Computed values

[PET-MAD-S 1.6 (machine-learned potential)] La2AsSe [P4/mmm]: energy of formation = -2.10 eV per atom
[PET-OMat-S (machine-learned potential)] YZr5N6 [C2/m, #12]: energy of formation = -1.81 eV per atom
[r2SCAN] Hf3SiO8 [Immm, #71]: energy of formation = -3.54 eV per atom
[MACE-MPA-0 (machine-learned potential)] TaNb3Ru6 [Amm2]: energy of formation = -0.14 eV per atom
[LDA] Cs2Rb2KNaAs2 [P3m1] (remark: doubtful: it includes the strain energy of another functional's geometry): energy of formation = -0.45 eV per atom
[r2SCAN+SOC] D024 TiPd3 [P63/mmc]: energy of formation = -0.67 eV per atom [experiment: formation enthalpy = -260 kJ/mol]
[r2SCAN] ZrTa5Ir2 [P-4m2, #115]: energy of formation = -0.51 eV per atom
[HSE06] Hf3W3C4Si2 [P3m1]: energy of formation = -0.39 eV per atom